{"compound": "Ta2NbSi6", "space_group": "C222", "method": "PET-OMat-S (machine-learned potential)", "compression modulus [GPa]": 178}
{"compound": "Ga2AsSb", "space_group": "P3m1", "system": "neutral As interstitial, 36-atom cell", "method": "PBE0", "computed largest gap near EF [eV]": 0.939, "computed ε(lowest unoccupied) − ε(highest occupied) [eV]": 0.939, "measured": "undoped GaAs0.5Sb0.5 (alloy, F-43m): band gap 0.81 eV"}
{"compound": "W3MoS2Se6", "space_group": "Pm, #6", "system": "substitutional Bi impurity at the Se site (site 5 of 6), 1 of 12 replaced", "method": "PBE+D3(BJ)", "remark": "doubtful: the moment doesn't fit the electron count, so bands are partly filled on this k-mesh", "total spin magnetic moment of the cell [μ_B]": 0.750, "largest local spin magnetic moment μ_spin [μ_B]": 0.106}
{"compound": "α-sodium metavanadate", "method": "GGA-PBEsol", "computed bandgap [eV]": 3.23, "measured": "band gap 3.1 eV (powder, 295 K, diffuse reflectance)"}
{"compound": "In4AlAs2Sb3", "space_group": "Cm, #8", "system": "(010)-oriented surface, 4.5 Å slab", "method": "PET-MAD-S 1.6 (machine-learned potential)", "surface energy per unit area [J/m²]": 0.45}
{"compound": "hcp hafnium", "space_group": "P6_3/mmc, #194", "method": "MACE-MPA-0 (machine-learned potential)", "average volume per atom [Å³/atom]": 22.4, "measured": "volume 22.35 Å³/atom (diffraction)"}
{"compound": "Cs5Rb6NaO12", "space_group": "Pmm2, #25", "method": "WC", "remark": "doubtful: it includes the strain energy of another functional's geometry", "E_form [eV/atom]": -1.04}
{"compound": "ordered Cd0.4Zn0.6S", "space_group": "Cm, #8", "method": "PBEsol+D3(BJ)", "computed largest gap near EF [eV]": 1.404, "computed ε(lowest unoccupied) − ε(highest occupied) [eV]": 1.404}
{"compound": "antimony trisulfide (Sb2S3)", "space_group": "Pnma, #62", "system": "two-dimensional structure, 2-layer stack", "method": "PBE+D3(BJ)", "computed bandgap [eV]": 1.22, "measured": "bulk Sb2S3 (orthorhombic, Pnma): band gap 1.7 eV (300 K)"}
{"compound": "alpha-Pb3SO6", "system": "two-dimensional structure, 1-layer-thick film", "method": "optB88-vdW", "computed bandgap [eV]": 2.74}
{"compound": "HfTiN", "space_group": "Cmmm, #65", "system": "(100)-oriented surface, 10.4 Å slab", "method": "GGA-PBEsol", "mean nearest-neighbour (NN) spacing [Å]": 2.107, "film thickness t from the outermost nuclear positions [Å]": 9.443, "minimum interatomic distance [Å]": 2.002}
{"compound": "GaAl2BN4", "space_group": "Pm", "system": "neutral N vacancy (next to 4 Al), 32-atom cell", "method": "r2SCAN+rVV10", "mean outward relaxation of the nearest neighbours around the defect [Å]": -0.005, "largest atomic shift in the host crystal [Å]": 0.102}
{"compound": "WMo2CrN4", "space_group": "P3m1, #156", "system": "neutral vacant Mo site (site 2 of 2), 32-atom supercell, referenced to the pure elements", "method": "r²SCAN", "remark": "doubtful: it includes the strain energy of another functional's geometry", "formation energy [eV]": 0.43}
{"compound": "PdAu", "space_group": "R-3m, #166", "system": "(11-20)-oriented surface, 7.1 Å slab", "method": "EAM (force field)", "surface energy per unit area [J/m²]": 1.43}
{"compound": "TiVO4", "space_group": "Cmmm, #65", "method": "RPBE", "electronic DOS in a window of about ±0.4 eV centered on the Fermi energy [states/eV per atom]": 0.423, "DOS spin polarization near EF [%]": 97.14, "largest local spin magnetic moment μ_spin [μ_B]": 0.959}
{"compound": "Al6P5As", "space_group": "Pmm2, #25", "system": "neutral vacant P site (site 2 of 3), 24-atom supercell, referenced to the pure elements", "method": "PBE+D3", "remark": "doubtful: it includes the strain energy of another functional's geometry", "formation energy [eV]": 4.44}
{"compound": "Hf2Ni2Al", "space_group": "P4/mbm, #127", "system": "(100)-oriented surface, 7.0 Å slab", "method": "LDA", "work function [eV]": 3.61}
{"compound": "YSc4N5", "space_group": "C2/m, #12", "system": "(100)-oriented surface, 13.9 Å slab", "method": "GGA-PBEsol", "electron affinity (EA) [eV]": 3.61}
{"compound": "Ba2MnMoO6", "space_group": "Fm-3m", "system": "N substituting for O, 16.7% N", "method": "SCAN", "total spin magnetic moment of the cell [μ_B]": 4, "largest local spin magnetic moment μ_spin [μ_B]": 3.523}
{"compound": "BaSnHfZrO6", "space_group": "Fmm2, #42", "method": "GGA-PBE", "E_form [eV/atom]": -3.05}
{"compound": "TaNbW2O8", "space_group": "Cmm2, #35", "system": "(010)-oriented surface, 3.5 Å slab", "method": "r²SCAN", "ionisation energy [eV]": 5.11}
{"compound": "strontium hydride (SrH2)", "space_group": "Fm-3m, #225", "system": "(111)-oriented surface, 13.5 Å slab", "method": "GGA-PBEsol", "ionisation energy [eV]": 3.99}
{"compound": "BaPbTi2O6", "space_group": "I4mm, #107", "system": "substitutional F impurity at the O site (next to 1 Ti), 1 of 18 replaced", "method": "AM05", "computed largest gap near EF [eV]": 1.990, "computed ε(lowest unoccupied) − ε(highest occupied) [eV]": 0.000}
{"compound": "YMn6Sn4Ge2", "space_group": "P6/mmm", "method": "GGA-PBE", "E_form [eV/atom]": -0.23}
{"compound": "VTaO4", "space_group": "Pmma, #51", "method": "HSE03", "largest local spin magnetic moment μ_spin [μ_B]": 1.789}
{"compound": "ordered In0.5Ga0.5N", "space_group": "P3m1, #156", "system": "(11-20)-oriented surface, 5.0 Å slab", "method": "WC", "electron affinity (EA) [eV]": 4.56}
{"compound": "AgZn3", "space_group": "P-6m2, #187", "system": "(11-20)-oriented surface, 4.3 Å slab", "method": "GGA-PBE", "surface energy per unit area [J/m²]": 0.87}
{"compound": "Rb2PtC2", "space_group": "P-3m1, #164", "system": "(11-20)-oriented surface, 11.0 Å slab", "method": "GGA-PBEsol", "computed bandgap [eV]": 0.81}
{"compound": "anti-litharge copper(I) iodide", "method": "GLLB-SC", "computed bandgap [eV]": 3.14, "measured": "CuI (sphalerite, F-43m): band gap 2.95 eV (298 K, direct)"}
{"compound": "rock salt strontium oxide", "space_group": "Fm-3m, #225", "system": "(110)-oriented surface, 7.2 Å slab", "method": "GGA-PBE", "computed lowest direct bandgap [eV]": 2.014, "measured": "bulk SrO (NaCl type, Fm-3m): smallest direct gap 5.79 eV (single crystal, 2 K, direct gap at X point)"}
{"compound": "Nb2CN", "space_group": "Imm2, #44", "system": "neutral C self-interstitial, 32-atom supercell, referenced to the pure elements", "method": "r²SCAN", "remark": "doubtful: it includes the strain energy of another functional's geometry", "formation energy [eV]": 1.47}
{"compound": "wurtzite magnesium telluride", "system": "(10-10)-oriented surface, 8.0 Å slab", "method": "GLLB-SC", "computed bandgap [eV]": 4.73, "measured": "bulk MgTe (β, wurtzite, P63mc): band gap 3.49 eV (direct)"}